DFT results

[r2SCAN meta-GGA] Ta2AsP [Imm2], uniaxial strain ε = +4.5% along [010]: total energy per atom referenced to zero strain = 22.74 meV/atom, axial stress under uniaxial loading (tensile positive) = 9.950 GPa
[DFT (PBEsol)] LiGaVS4 [Imma]: longest S bond length in the first coordination shell = 2.527 angstrom
[DFT-LDA] AlH3 [R-3c], -2.4% biaxial strain in the (0001) plane: calculated E_g^dir = 2.305 eV [measured: unstrained AlH3 (R-3c): optical gap 3.72 eV (powder, UV-vis diffuse reflectance absorption edge)]
[DFT (PBEsol)] TaTiPb2O6 [I4/m]: enthalpy of formation = -2.31 eV per atom
[DFT-LDA] hexagonal cesium magnesium trichloride, uniaxial strain ε = +1.5% along [0001]: cell volume per atom = 26.2 Å³ per atom
[HSE06 hybrid DFT] cubic strontium titanium oxide [Pm-3m], uniaxially strained by -4.5% along [111], zero transverse strain: calculated band gap E_g = 3.24 eV [measured: unstrained SrTiO3 (cubic perovskite, Pm-3m): band gap 3.2 eV]
[DFT (PBEsol)] RuHfSr2O6 [I4/m]: DOS near E_F (about ±0.2 eV) = 0.268 states/eV per atom, spin polarization near E_F = -94.22 %
[MS2] ReWS4 [P-6m2]: DOS near E_F (about ±0.2 eV) = 0.578 states/eV per atom